PET-OMAD-S (machine-learned potential) predicts that the calcium cadmium oxide Ca<sub>3</sub>CdO<sub>4</sub> (Cmmm, orthorhombic) (-1.5% strain applied along the [100] axis) (remark: without LO-TO splitting) has a maximum zone-center phonon frequency (no LO-TO splitting) of 461 cm^-1. DFT-PBEsol predicts that ordered In<sub>0.5</sub>Ga<sub>0.5</sub>N (P-4m2, tetragonal) (-0.5% isotropic strain within the (001) plane) has an atomic volume of 13 Å³/atom. DFT-PBEsol predicts that Pb2ZrHfO6 (P4mm) has a conduction-band effective mass of 0.32 mₑ. r2SCAN+D3(BJ) gives rhombohedral antimony (-2% isotropic strain within the (0001) plane) (remark: doubtful) a density of electronic states g(E) within roughly 0.2 eV on either side of the Fermi level of 0.148 states/eV per atom. DFT (r2SCAN) gives O<sub>6</sub>Si<sub>2</sub>Sn (C222, orthorhombic) (remark: doubtful) a harmonic mean of the directional hole effective masses of 1.941 mₑ. DFT-PBE predicts that B2 BeCo has a net magnetic moment μ of 0.2 μB/atom. SevenNet-l3i5 (machine-learned potential) predicts that PbAuOF (P4/nmm) (remark: without LO-TO splitting) has a maximum zone-center phonon frequency (no LO-TO splitting) of 340 cm^-1. DFT-PBEsol predicts that AsB<sub>2</sub>Sb (P3m1, trigonal) (-0.8% isotropic strain within the (0001) plane) has a strain energy E<sub>s</sub> of 2.058 meV atom⁻¹ and an average in-plane stress (tensile positive) of -2.608 GPa. PBE0 gives ordered Sc<sub>0.25</sub>In<sub>0.75</sub>N (Pm-3m, cubic) (+2.4% strain applied along the [111] axis) (remark: doubtful: the step to a band edge, which was taken from another method's bands, may not hold here) a theoretical minimum vertical band gap of 2.016 eV. PET-OMat-S (machine-learned potential) predicts that the tin lead silicide Sn<sub>2</sub>Pb<sub>5</sub>Si (P3m1, trigonal) has an elastic constant C<sub>44</sub> of 9.29 GPa. hybrid DFT (HSE06) predicts that PbCdSeTe (R3m) (+1.5% uniaxial strain along [11-20]) has a theoretical minimum vertical band gap of 1.315 eV. DFT-PBE gives ordered Sn<sub>0.5</sub>Si<sub>0.5</sub>O<sub>2</sub> (Cmmm, orthorhombic) (-1.5% isotropic strain within the (001) plane) a static dielectric constant ε<sub>0</sub> of 14. PBE+D3(BJ) gives α-cristobalite-like carbon dioxide (P4<sub>1</sub>2<sub>1</sub>2, tetragonal) an atomic volume of 8 Å³/atom. Measurements on CO2 (Pa-3) find a volume of 14.82 Å³/atom (150 K, diffraction). LAK gives Ba<sub>2</sub>Cl<sub>2</sub>CsP (P-6m2, hexagonal) (remark: doubtful) a harmonic mean of the directional hole effective masses of 3.880 mₑ. TPSS predicts that MnCoS2 (R-3m) (+2% uniaxial strain along [0001]) has a net magnetic moment μ of 1.4 μB/atom. MACE-MPA-0 (machine-learned potential) gives the tantalum tungsten nitride Ta<sub>3</sub>W<sub>3</sub>N<sub>4</sub> (P4mm, tetragonal) a lowest zone-centre optic mode frequency (negative when imaginary) of 46.54 cm^-1. DFT-PBEsol gives the magnesium zinc oxide MgZn<sub>2</sub>O<sub>3</sub> (Cmc2<sub>1</sub>, orthorhombic) a lattice parameter a of 3.259 angstrom, a b-axis lattice constant of 16.82 angstrom, a cell parameter along the c axis of 5.193 angstrom, a density of 4.739 g/cc and an average distance from each atom to its closest neighbor of 1.970 angstrom. GW (G0W0 from PBE) gives BiO<sub>2</sub>ScTe (I4mm, tetragonal) (-3% isotropic strain within the (110) plane) a theoretical energy band gap of 1.6 eV. DFT-PBEsol predicts that NbRhCoAg intermetallic (Pmmm, orthorhombic) has a density of electronic states g(E) within roughly 0.2 eV on either side of the Fermi level of 0.254 states/eV per atom and an average v<sub>F</sub> of 3.707 10⁵ m/s. DFT-PBEsol gives L11 AgPt (R-3m, rhombohedral) a density of electronic states g(E) within roughly 0.2 eV on either side of the Fermi level of 0.395 states/eV per atom and an average v<sub>F</sub> of 8.450 10⁵ m/s. DFT (r2SCAN) gives NiAs-type vanadium phosphide a density of electronic states g(E) within roughly 0.2 eV on either side of the Fermi level of 0.616 states/eV per atom. PET-OMat-S (machine-learned potential) predicts that wurtzite GaAs (P63mc) has an atomic volume of 24 Å³/atom. When GaAs (F-43m) is measured, the volume is 22.59 Å³/atom (diffraction). PET-OMAD-S+D3(BJ) (machine-learned potential) predicts that an ultrathin sheet of gold monobromide has an average in-plane Young's modulus of the sheet of 14.42 N/m. PBEsol+D3 gives ordered Cd<sub>0.5</sub>Zn<sub>0.5</sub>Te (P3m1, trigonal) (+1.5% isotropic strain within the (0001) plane) a lowest zone-centre optic mode frequency (negative when imaginary) of 31.71 cm^-1. DFT-PBEsol predicts that AlAs<sub>2</sub>Ga<sub>3</sub>P<sub>2</sub> (P3m1, trigonal) has a theoretical energy band gap of 0.8 eV. r2SCAN+D3(BJ) predicts that S<sub>2</sub>TaTe<sub>2</sub>Ti (P-6m2, hexagonal) has a density of electronic states g(E) within roughly 0.2 eV on either side of the Fermi level of 0.686 states/eV per atom. DFT-PBEsol predicts that AuNi3 (Pm-3m) has a net magnetic moment μ of 0.4 μB/atom. In experiments on Ni0.75Au0.25 (alloy, Fm-3m), the saturation moment per atom is 0.32 μB (quenched solid solution, from saturation magnetisation extrapolated to 0 K). DFT-PBEsol predicts that Mg2GeSiO6 (R3) (-3.6% biaxial strain in the (0001) plane) has a (0001) out-of-plane strain of 1.970 %. DFT-PBEsol gives ordered Ga<sub>0.25</sub>Al<sub>0.75</sub>N (Cm, monoclinic) (-1% isotropic strain within the (001) plane) an atomic volume of 11 Å³/atom. DFT (r2SCAN) predicts that B<sub>3</sub>Ca<sub>3</sub>LiMgN<sub>6</sub> (R-3m, rhombohedral) has an atomic volume of 12 Å³/atom. DFT-PBEsol gives InO<sub>7</sub>Si<sub>2</sub>Y (C2, monoclinic) a ΔH<sub>f</sub> of -2.8 eV atom⁻¹. DFT-PBE predicts that Ir2NiRuAl4 (Cmmm) (remark: doubtful: it includes the strain energy of another functional's geometry) has a ΔH<sub>f</sub> of -0.8 eV atom⁻¹.